Calculated properties

HSE06 run on CsH3P2O6 (No. 2) finished: theoretical direct band gap = 7.35 eV
r²SCAN run on half-Heusler titanium nickel tin finished: theoretical direct band gap = 1.36 eV
HSE06 run on KVCl6 (No. 15) finished: theoretical direct band gap = 1.77 eV
r²SCANh run on HgZnSe2 (No. 115) finished: theoretical direct band gap = 0.88 eV, ρ_calc = 6.83 g/cm³
r²SCAN+rVV10 run on Lu2AsO4(N3) (No. 2) finished: theoretical direct band gap = 4.28 eV
HSE06 run on CsCaHF2 (No. 123) finished: theoretical direct band gap = 5.75 eV
HSE06 run on K3NaNi2Se4 (No. 25) finished: theoretical direct band gap = 2.44 eV
HSE06 run on CuInSnTe4 (No. 82) finished: theoretical direct band gap = 1.05 eV
HSE06 run on Rb2CaO2 (No. 72) finished: theoretical direct band gap = 3.71 eV
r²SCAN run on CsTaWO6 (No. 76) finished: theoretical direct band gap = 3.71 eV
HSE06 run on lithium hydroxide (LiOH) (No. 142) finished: theoretical direct band gap = 6.60 eV, ρ_calc = 1.72 g/cm³ [lab value: LiOH (P4/nmm): density 1.46 g/cm³ (293 K)]
HSE06 run on CuGaTe2 (P-4m2) finished: theoretical direct band gap = 0.78 eV [lab value: CuGaTe2 (chalcopyrite, I-42d): band gap 1.2 eV (300 K)]
HSE06 run on thorium diselenide (ThSe2) (No. 189) finished: theoretical direct band gap = 0.53 eV
HSE06 run on Bi2PoTe2 (No. 164) finished: theoretical direct band gap = 0.74 eV
HSE06 run on Li2CdGeS4 (I-4) finished: theoretical direct band gap = 3.70 eV [lab value: Li2CdGeS4 (Pmn21): band gap 3.15 eV]
HSE06 run on PtRhSeBr5 (No. 2) finished: theoretical direct band gap = 1.79 eV
r²SCAN+rVV10 run on strontium metavanadate (SrV2O6) (No. 12) finished: theoretical direct band gap = 3.28 eV
HSE06 run on Na2CaMgSb2 (No. 26) finished: theoretical direct band gap = 1.49 eV
r²SCAN run on Rb2ZnGeSe4 (No. 82) finished: theoretical direct band gap = 2.10 eV
HSE06 run on MgAl2P2 (P63/mmc) finished: theoretical direct band gap = 2.19 eV
HSE06 run on scheelite-type lutetium orthovanadate finished: theoretical direct band gap = 4.17 eV [lab value: LuVO4 (I41/amd): optical gap 3.76 eV (at an unstated temperature, by optical absorption, on a single crystal)]
HSE06 run on Be(OH)F (Pna21) finished: theoretical direct band gap = 9.08 eV
HSE06 run on ScFe2P (No. 225) finished: theoretical direct band gap = 1.68 eV
HSE06 run on RbOCN (Ima2) finished: theoretical direct band gap = 6.37 eV
r²SCAN+rVV10 run on Cs2Ba2NH3 (No. 166) finished: theoretical direct band gap = 1.12 eV
HSE06 run on Li3ScGeO5 (No. 1) finished: theoretical direct band gap = 5.83 eV
HSE06+D3 run on In(NH3)2F3 (No. 12) finished: theoretical direct band gap = 6.65 eV, ρ_calc = 3.00 g/cm³, energy relative to competing phases = -10 meV atom⁻¹
HSE06 run on Rb2Ge2O5 (No. 9) finished: theoretical direct band gap = 4.70 eV
HSE06 run on Tl2HgSnS4 (No. 121) finished: theoretical direct band gap = 1.50 eV
r²SCAN run on magnesium tetraboride (MgB4) (No. 62) finished: theoretical direct band gap = 0.87 eV
HSE06 run on AsTeI (No. 156) finished: theoretical direct band gap = 1.46 eV
HSE06 run on KCuHfSe3 (No. 63) finished: theoretical direct band gap = 1.15 eV [lab value: KCuHfSe3 (P21/m): band gap 1.3 eV (powder, diffuse reflectance)]